Calculated properties

| formula | symmetry | system | theory | remark | result | experiment |
|---|---|---|---|---|---|---|
| tantalum chromium carbide Ta2CrC3 | P-3m1 | Hf substitutional on Cr (HfCr), 1 in 8 | r2SCAN meta-GGA | - | spin polarization around the Fermi energy 3.99 %; largest atomic spin magnetic moment 2.399 μB | - |
| Rh-Ni-Cu compound RhNiCu4 | P4/mmm | (110)-oriented surface, 3.6 Å film | r2SCAN meta-GGA | - | spin polarization around the Fermi energy -36.42 %; largest atomic spin magnetic moment 1.111 μB | - |
| Heusler FeCo2Ge | Fm-3m | Ga substitutional on Fe (GaFe), 1 in 8 | r2SCAN meta-GGA | doubtful | spin polarization around the Fermi energy 51.89 % | - |
| barium titanium oxide Ba3Ti4O9 | R-3m | Cs substitutional on Ba (CsBa) (12-fold site), 1 in 6 | DFT-LDA | doubtful: the run may have ended in a false, metastable or unconverged electronic or spin state | spin polarization around the Fermi energy 0.73 %; total magnetization of the cell 0.290 μB; largest atomic spin magnetic moment 0.052 μB | - |
| MnCr2TeO8 | Cmmm | neutral O vacancy (next to 2 Cr and 1 Te), 24-atom cell | r2SCAN meta-GGA | not the ground state; doubtful: the average over energy may be far from the value at the Fermi level itself, and can even change the other way | spin polarization around the Fermi energy 93.81 % | - |
| Co-Ni-Cu compound Co2NiCu | P3m1 | (11-20)-oriented surface, 3.7 Å film | DFT (PBEsol) | doubtful | spin polarization around the Fermi energy -68.61 % | - |
| Pd-Cr-Cu compound Pd4CrCu11 | Ama2 | far pair | r2SCAN meta-GGA | doubtful | spin polarization around the Fermi energy 25.72 %; total magnetization of the cell 7.562 μB; largest atomic spin magnetic moment 3.472 μB | - |
| FeCo5Ni2 | I4/mmm | (100) surface, 3.5 Å film | DFT (PBEsol) | doubtful | spin polarization around the Fermi energy -71.42 % | - |
| CePd2Si2 | I4/mmm | - | DFT (PBEsol) | - | spin polarization around the Fermi energy 24.27 %; largest atomic spin magnetic moment 0.262 μB | ordered moment 0.7 μB (tetragonal ThCr2Si2 type, for Ce, neutron scattering) |
| FeCo5 | P-62m | (10-10) surface, 3.7 Å film | r2SCAN meta-GGA | doubtful | spin polarization around the Fermi energy -75.80 % | - |
| Cr-Mn compound Cr5Mn | - | (100)-oriented slab, about 13 Å thick ({100} on the underlying cubic axes), with Fe for the outermost Cr | r2SCAN meta-GGA | doubtful: the cells may be in different spin or electronic states, so their differences needn't come from the stated change | spin polarization around the Fermi energy -23.29 % | - |
| U2PN2 | P-3m1 | (10-11)-oriented surface, 5.8 Å film | DFT-LDA | - | spin polarization around the Fermi energy 62.71 %; largest atomic spin magnetic moment 0.928 μB | - |
| FeAuZn | P4/nmm | (101) surface, 11.3 Å film | HSE12s | doubtful | spin polarization around the Fermi energy -13.94 % | - |
| Fe-Pt-Ni compound FePt3Ni4 | Immm | (010)-oriented surface, 5.6 Å film | DFT (PBEsol) | doubtful | spin polarization around the Fermi energy -42.84 % | - |
| Co-Pt-Ni compound Co2PtNi | I4/mmm | (100)-oriented surface, 3.6 Å film | r2SCAN meta-GGA | - | spin polarization around the Fermi energy -68.52 %; largest atomic spin magnetic moment 2.166 μB | - |
| Fe3SnC | Pm-3m | In substituting for Sn, 1 in 8 | r2SCAN meta-GGA | - | spin polarization around the Fermi energy -47.53 %; largest atomic spin magnetic moment 2.104 μB | - |
| Mg-Pr-Ga compound MgPrGa | P-62m | (10-10)-oriented surface, 6.4 Å film | DFT (PBEsol) | doubtful | spin polarization around the Fermi energy 82.66 % | - |
| Cr-Pt compound CrPt | P4/mmm | (101)-oriented surface, 13.0 Å film | DFT (PBEsol) | not the ground state; doubtful: the cells may be in different spin or electronic states, so their differences needn't come from the stated change | spin polarization around the Fermi energy 2.09 %; largest atomic spin magnetic moment 2.365 μB | - |
| chromium nitride Cr8N | P42/mnm | neutral N-on-Cr antisite defect (NCr) (8-fold site), 36-atom cell | r2SCAN meta-GGA | doubtful | spin polarization around the Fermi energy -2.15 %; total magnetization of the cell 3.361 μB; largest atomic spin magnetic moment 2.115 μB | - |
| B2 DyAl | - | (110)-oriented surface, 5.0 Å film | DFT (PBEsol) | - | spin polarization around the Fermi energy -84.29 %; largest atomic spin magnetic moment 4.664 μB | - |
| CmAs | Fm-3m | (001)-oriented surface, 11.6 Å film | DFT (PBEsol) | doubtful | spin polarization around the Fermi energy 20.47 % | - |
| CoAg | P3m1 | (11-20) surface, 4.0 Å film | r2SCAN meta-GGA | doubtful | spin polarization around the Fermi energy -45.63 % | - |
| 4H-BaRuO3 | P63/mmc | Fe substituting for Ru, 1 in 8 | r²SCAN+rVV10 | - | spin polarization around the Fermi energy -16.15 %; total magnetization of the cell 6.215 μB; largest atomic spin magnetic moment 3.770 μB | - |
| CoCu2 | P-6m2 | (11-20) surface, 7.4 Å film | r²SCAN+rVV10 | doubtful | spin polarization around the Fermi energy -26.97 % | - |